{"compound": "Al2GaSrZn", "space_group": "#44", "method": "DFT (r2SCAN)", "quadrupole coupling size (Zn) [MHz]": 10.1, "highest NQR line (Zn) [MHz]": 3.03, "field gradient Vzz (Ga) [×10²¹ V/m²]": 2.29, "field gradient's asymmetry (Ga)": 0.54, "quadrupole coupling size (Ga) [MHz]": 9.46, "highest NQR line (Ga) [MHz]": 4.96}
{"compound": "La3NiPd2", "space_group": "P21/m", "method": "DFT (r2SCAN)", "mean Bader basin volume (La) [Å³]": 23.7, "mean Bader basin volume (Ni) [Å³]": 22.9, "mean Bader basin volume (Pd) [Å³]": 27.0}
{"compound": "grumiplucite (Bi2HgS4)", "space_group": "C2/m", "method": "hybrid DFT (HSE06)", "theoretical band gap [eV]": 1.70, "expt.": "band gap 1.41 eV (powder, diffuse reflectance)"}
{"compound": "BiSi2Zr5", "space_group": "#140", "method": "DFT (r2SCAN)", "colour CIELAB (L*)": 73, "colour CIELAB (a*)": -1, "colour CIELAB (b*)": 3, "colour CIELAB (C*)": 3}
{"compound": "MnO4Te", "space_group": "#13", "method": "hybrid DFT (HSE06)", "sizes of the largest moments within atomic spheres (Mn) [μB]": 4.19}
{"compound": "Cu3Pt4Si", "space_group": "#139", "method": "DFT (r2SCAN)", "formation energy [eV/atom]": -0.36}
{"compound": "Ba3S2Te", "space_group": "#71", "method": "r2SCAN+rVV10", "mean Bader basin volume (Ba) [Å³]": 28.6, "mean Bader basin volume (Te) [Å³]": 51.7, "mean Bader basin volume (S) [Å³]": 39.6}
{"compound": "ClHgPo", "space_group": "#12", "method": "r2SCAN shifted to the HSE06 gap + spin-orbit coupling", "theoretical onset above band gap [eV]": 0.20, "onset of direct absorption at 10 per μm [eV]": 0.85, "direct absorption at 589 nm [per μm]": 28, "efficiency of an ideal solar cell 0.5 μm thick by direct absorption [%]": 17.2}
{"compound": "SrCaRhCu", "space_group": "Amm2", "method": "DFT (r2SCAN)", "electrons per atom (filled shells, Rh 4d)": 9.0, "band centre from the Fermi level (filled shells, Rh 4d) [eV]": -1.57, "electrons per atom (filled shells, Cu 3d)": 9.8, "band centre from the Fermi level (filled shells, Cu 3d) [eV]": -2.88}
{"compound": "Mg3CrTa3N8", "space_group": "R-3m", "method": "r2SCAN shifted to the HSE06 gap", "theoretical onset above band gap [eV]": 0.07, "onset of direct absorption at 10 per μm [eV]": 1.97, "direct absorption at 589 nm [per μm]": 13, "efficiency of an ideal solar cell 0.5 μm thick by direct absorption [%]": 30.1}
{"compound": "LiO4Rb2V", "space_group": "#36", "method": "DFT (r2SCAN)", "shear modulus [GPa]": 9.5, "Young's modulus [GPa]": 26.4, "Poisson ratio": 0.38, "density [g/cm³]": 3.61, "hydrostatic bulk modulus [GPa]": 37.5, "universal anisotropy index": 6.9}
{"compound": "GaHPo", "space_group": "#8", "method": "hybrid DFT (HSE06)", "theoretical band gap [eV]": 1.62}
{"compound": "Ag2Au4Ba", "space_group": "#139", "method": "DFT (r2SCAN)", "interband ε2 (3 eV)": 6.4, "interband ε2 (5 eV)": 4.7}
{"compound": "B2Fe2Zr", "space_group": "#139", "method": "DFT (r2SCAN)", "plasma frequency [eV]": 4.33, "rms Fermi velocity [×10⁵ m/s]": 5.13, "resistivity times mean free path [×10⁻¹⁶ Ω m²]": 14.2, "lowest plasma frequency [eV]": 3.82, "highest plasma frequency [eV]": 5.20, "resistivity times mean free path along best axis [×10⁻¹⁶ Ω m²]": 10.9}
{"compound": "BiFeLaO6Zn", "space_group": "#7", "method": "hybrid DFT (HSE06)", "theoretical least direct gap [eV]": 1.21, "theoretical band gap with spin-orbit coupling [eV]": 1.00}
{"compound": "N2PaSbTh", "space_group": "#107", "method": "DFT (r2SCAN)", "electrons per atom (filled shells, N 2p)": 3.7, "band centre from the valence band top (filled shells, N 2p) [eV]": -3.78}
{"compound": "RuSb2Zr5", "space_group": "#140", "system": "121Sb Mössbauer resonance", "method": "DFT (r2SCAN)", "isomer shift against InSb (Sb) [mm/s]": 2.03, "quadrupole coupling (Sb) [mm/s]": -6.47, "field gradient Vzz (Sb) [×10²¹ V/m²]": 14.7, "field gradient's asymmetry (Sb)": 0.81}
{"compound": "B2NbNi2Ta", "space_group": "#38", "method": "DFT (r2SCAN)", "field gradient Vzz (Ta) [×10²¹ V/m²]": -5.12, "field gradient's asymmetry (Ta)": 0.68, "quadrupole coupling size (Ta) [MHz]": 392, "highest NQR line (Ta) [MHz]": 80.0, "field gradient Vzz (Nb) [×10²¹ V/m²]": -2.50, "field gradient's asymmetry (Nb)": 0.00}
{"compound": "GaIr5Ta4", "space_group": "#47", "method": "DFT (r2SCAN)", "resistivity times mean free path along worst axis [×10⁻¹⁶ Ω m²]": 24.4}
{"compound": "Br2Cl4PoRb2", "space_group": "#87", "method": "r2SCAN+rVV10", "electron mass (in the ab plane) [m_e]": 0.93, "electron mass (along c) [m_e]": 0.51}
{"compound": "Ag6Ca12Sr", "space_group": "#204", "method": "DFT (r2SCAN)", "mean Bader charge (Sr) [e]": -2.57, "mean Bader charge (Ca) [e]": 1.14, "mean Bader charge (Ag) [e]": -1.85}
{"compound": "CuIn5La", "space_group": "#123", "method": "DFT (r2SCAN)", "reflectance (450 nm) [%]": 64, "reflectance (550 nm) [%]": 72, "reflectance (633 nm) [%]": 73, "reflectance (650 nm) [%]": 73}
{"compound": "C6Cl3Gd5", "space_group": "#12", "method": "DFT (r2SCAN)", "formation energy [eV/atom]": -1.09}
{"compound": "C16H24N6O8", "space_group": "#2", "method": "r2SCAN+rVV10 shifted to the HSE06 gap", "onset of direct absorption at 1 per μm [eV]": 5.16, "theoretical onset above band gap [eV]": 0.18, "onset of direct absorption at 10 per μm [eV]": 5.36, "direct absorption at 589 nm [per μm]": 0.00, "efficiency of an ideal solar cell 0.5 μm thick by direct absorption [%]": 0.0}